Calculated properties

Formula  Symmetry  System  measured  Functional  Remark  Result
tetragonal BaCuRuAs2  I-4m2, tetragonal  under uniaxial strain of +3% in the [001] direction, other dimensions fixed  -  SevenNet-0 (machine-learned potential)  -  energy relative to the unstrained cell 3.401 meV/atom; uniaxial stress, positive in tension 1.662 GPa
rhombohedral RbLaS2  R-3m, rhombohedral  biaxially strained by -2% in the (0001) plane  unstrained RbLaS2 (R-3m): volume = 30.54 Å³/atom (293 K, diffraction)  PET-OMat-S (machine-learned potential)  -  volume 30.3 Å³ per atom
trigonal NiAl2  P-3m1, trigonal  -  -  LDA  -  density of states within about 0.2 eV of the Fermi level 0.392 states/eV per atom; Drude plasma energy (mean over directions) 6.472 eV; Drude plasma energy (in the basal plane) 6.422 eV; Drude plasma energy (along c) 6.571 eV; resistivity times mean free path, ρλ (mean over directions) 9.377 10⁻¹⁶ Ω m²; resistivity times mean free path, ρλ (in the basal plane) 9.824 10⁻¹⁶ Ω m²
orthorhombic W3Cr3Ga2  Pmm2, orthorhombic  -  -  PBE  -  volume 14.1 Å³ per atom
trigonal MnMoH  P3m1, trigonal  -  -  LDA  -  formation energy -0.02 eV per atom
monoclinic Sn4S5Se3  Cm, monoclinic  biaxially strained by -3% in the (001) plane  -  PBEsol  -  lattice constant a 12.38 Å; lattice constant b 7.325 Å; lattice constant c 7.369 Å; density 5.194 g/cm³; mean distance to the nearest neighbour 2.589 Å; shortest distance from Sn to its first shell of neighbours 2.552 Å
PbF2  Fm-3m  -  -  PW91  -  lowest optical phonon at the zone centre (negative if imaginary) 91.56 cm⁻¹
cubic TaWMoAl  F-43m, cubic  -  -  PBE  -  density 12.46 g/cm³; mean distance to the nearest neighbour 2.764 Å; lattice constant a 6.383 Å; mean distance from the Ta site to its 8 nearest neighbours 2.764 Å
tetragonal Mo2ZrCN2  I4/mmm, tetragonal  -  -  PBEsol  -  resistivity times mean free path, ρλ (along c) 12.04 10⁻¹⁶ Ω m²
hexagonal VNbC2  P-6m2, hexagonal  -  -  PBEsol  without LO-TO splitting  highest zone-center phonon 771 cm⁻¹
trigonal NbZrN2  P3m1, trigonal  shear strain of +1.5% between the [0001] and [1-100] directions  -  PBE  -  density of states within about 0.2 eV of the Fermi level 0.708 states/eV per atom; mean Fermi velocity 2.888 10⁵ m/s
tetragonal Pb2ZrTiO6  P4mm, tetragonal  -  -  PBE  -  lattice constant a 4.002 Å; density 7.558 g/cm³; mean distance to the nearest neighbour 2.068 Å
monoclinic MgH2TeO5  C2/c, monoclinic  -  -  PW91  -  electron effective mass 0.53 electron masses
ThCr2Si2-type LaNi2As2  -  -  -  SCAN  -  density of states within about 0.2 eV of the Fermi level 0.465 states/eV per atom
MgZnO2  R-3m  -  -  PBEsol+U+D4  -  energy relative to the P-3m1 order -3.175 meV/atom
tetragonal ZnCu2SnO4  P4mm, tetragonal  -  -  vdW-DF-C09  -  volume 12.6 Å³ per atom
trigonal InAlN2  P3m1, trigonal  -  Al0.5In0.5N (alloy, wurtzite, P63mc): optical gap = 2.56 eV (film, sputtered on sapphire, degenerate n-type 10^20-10^21 cm-3, Burstein-Moss shifted)  PBEsol  -  computed band gap 0.93 eV
tetragonal Al2AsSb  P4/mmm, tetragonal  -  -  PBEsol  -  density of states within about 0.2 eV of the Fermi level 0.518 states/eV per atom
monoclinic TaVSe5  Pm, monoclinic  -  -  r2SCAN  doubtful  electron effective mass 2.68 electron masses
hexagonal La2O3  P6/mmm, hexagonal  -  La2O3 (P-3m1): electronic permittivity = 4 (refractive index squared), refractive index = 1.89 (at 2000 nm)  LDA  -  mean electronic relative permittivity 3.712; long-wavelength refractive index (mean over directions) 1.927
hexagonal-diamond Ge  P63/mmc  -2.4% biaxial strain in the (0001) plane  unstrained Ge (Fd-3m): volume = 22.64 Å³/atom (298 K, diffraction)  PBEsol  -  volume 22.1 Å³ per atom
rhombohedral SnSb2O4  R-3m, rhombohedral  -  -  r²SCAN+D3(BJ)  -  formation energy -0.81 eV per atom
monoclinic ZrSi3O8  Pm, monoclinic  -  -  CHGNet 0.3.0 (machine-learned potential)  -  volume 13.5 Å³ per atom
monoclinic BaSrAs4O12  P2/m, monoclinic  -  -  PBE  -  mean distance from the As site to its 6 nearest neighbours 1.874 Å
rutile GeO2  -  -  C33 = 599.4 GPa (rutile structure, 298 K), C44 = 161.5 GPa (rutile structure, 298 K), Poisson's ratio = 0.256 (rutile, 293 K, Hill average of single-crystal elastic constants, ultrasonic pulse), longitudinal speed of sound = 8.56 km/s (rutile, 293 K, Hill average of single-crystal elastic constants, ultrasonic pulse), transverse speed of sound = 4.9 km/s (rutile, 298 K), Debye temperature = 773.3 K (rutile, 293 K, from elastic constants, Hill average of single-crystal elastic constants, ultrasonic pulse)  PBE  -  elastic constant C33 495.5 GPa; elastic constant C44 130.1 GPa; Poisson's ratio (Hill average) 0.248; longitudinal speed of sound in a polycrystal 7.839 km/s; transverse speed of sound in a polycrystal 4.538 km/s; elastic Debye temperature 701.8 K
rhombohedral CdZn4S5  R3m, rhombohedral  biaxially strained by -2.4% in the (10-10) plane  -  PBEsol  -  volume 19.7 Å³ per atom
NaInTe2  I4/mcm  at 0.5 GPa  -  PBEsol  -  electron effective mass 0.21 electron masses
Ti2CdSi  Imma  -  -  PET-OMAD-S (machine-learned potential)  -  volume 15.9 Å³ per atom
Fe3Co8Pd  P2/m  +2% biaxial strain in the (010) plane  -  PBE  -  magnetic moment 1.75 μB per atom
rhombohedral ScCuO2  -  -  -  PBEsol  -  electron effective mass 0.66 electron masses
hexagonal MoSSe  P-6m2, hexagonal  under uniaxial strain of -2.4% in the [1-100] direction, other dimensions fixed  -  CHGNet 0.3.0+D3(BJ) (machine-learned potential)  -  lowest optical phonon at the zone centre (negative if imaginary) 18.02 cm⁻¹
cubic CuZnAs  F-43m, cubic  (001) biaxial strain, ε∥ = +2%, ε⊥ = 0  -  PBEsol  -  density of states within about 0.2 eV of the Fermi level 0.127 states/eV per atom; energy relative to the unstrained cell 7.043 meV/atom; mean in-plane stress, positive in tension 3.376 GPa